When AlGaInP3 (space group P3m1) (initial structure: P3m1, variant 2) is calculated with DFT (PBE), the mean atomic volume is 23 A^3/atom.
When SnZnTl2S4 (space group C2/m) is calculated with MACE-MPA-0 (machine-learned potential), the mean atomic volume is 24 A^3/atom.
We ran PET-OMat-S (machine-learned potential) on beta-Hg3K2Ge2S8 and found that its mean atomic volume is 28 A^3/atom. When it is measured, the volume is 25.76 Å³/atom (293 K, diffraction).
We ran DFT (PBE) on pilsenite (Bi4Te3) (space group R-3m) and found that its mean atomic volume is 36 A^3/atom. Experiment gives it a volume of 34.22 Å³/atom (diffraction).
We ran rigid-ion Morse (force field) on wurtzite zinc oxide (space group P6_3mc) and found that its mean atomic volume is 12 A^3/atom. In experiments on it, the volume is 11.90 Å³/atom (293 K, diffraction).
We ran DFT (r2SCAN) on Sn2GePb (space group P-4m2) and found that its mean atomic volume is 33 A^3/atom.
We ran MACE-MPA-0+D3(BJ) (machine-learned potential) on In4TeSeS2 (space group P3m1) (-1.5% biaxial strain in the (0001) plane) and found that its mean atomic volume is 29 A^3/atom.
When HfTiC2O8 (space group I-4m2) (at 1.5 GPa) is calculated with PET-OMAD-S (machine-learned potential), the mean atomic volume is 9 A^3/atom.
We ran DFT (PBEsol) on Mg2AsF (space group R-3m) (at 10 GPa) and found that its mean atomic volume is 14 A^3/atom.
We ran DFT (PBEsol) on Sr2CdSn3O9 (space group P4/mmm) (at 4.5 GPa) and found that its mean atomic volume is 13 A^3/atom.
We ran WC on NiRu5 (space group P-3m1) and found that its mean atomic volume is 13 A^3/atom.
When PbAl2ZrO6 (space group P4/mmm) (at 8 GPa) is calculated with PET-OMAD-S (machine-learned potential), the mean atomic volume is 10 A^3/atom.
When BaSrZr2O6 (space group P4/mmm) (at 3 GPa) is calculated with PET-OMat-S (machine-learned potential), the mean atomic volume is 15 A^3/atom.
When SnPb2S2Te (space group Immm) is calculated with DFT-LDA, the mean atomic volume is 26 A^3/atom.
We ran DFT (PBEsol) on HfWTi2O8 (space group Pm) (+0.5% biaxial strain in the (001) plane) and found that its mean atomic volume is 11 A^3/atom.
We ran MACE-MPA-0 (machine-learned potential) on HfCo2Si2 (space group I4/mmm) and found that its mean atomic volume is 13 A^3/atom.
When In3ScO6 (space group R3) is calculated with DFT (PBE), the mean atomic volume is 13 A^3/atom.
We ran MACE-MPA-0 (machine-learned potential) on MnIr (space group Pm-3m) and found that its mean atomic volume is 14 A^3/atom. In experiments on MnIr (P4/mmm), the volume is 13.53 Å³/atom (diffraction).
When TiW2ZrSi4 (space group Pm) is calculated with DFT (PBEsol), the mean atomic volume is 15 A^3/atom.
When diamond (carbon) is calculated with DFT (r2SCAN), the mean atomic volume is 6 A^3/atom. As measured, it has a volume of 5.67 Å³/atom (diffraction).
We ran DFT (PBE) on GeSnSTe (space group P4/mmm) (P = 8 GPa) and found that its mean atomic volume is 24 A^3/atom.
We ran DFT (PBEsol) on FeB-type hafnium monosilicide (space group Pnma) and found that its mean atomic volume is 17 A^3/atom. As measured, it has a volume of 16.97 Å³/atom (diffraction).
When zinc phosphide (space group Pn-3m) is calculated with SevenNet-l3i5 (machine-learned potential), the mean atomic volume is 19 A^3/atom. In experiments on Zn3P2 (P42/nmc), the volume is 18.59 Å³/atom (diffraction).
When SnWO5 (space group Pm) (+1.2% uniaxial strain along [100]) is calculated with SevenNet-0 (machine-learned potential), the mean atomic volume is 14 A^3/atom.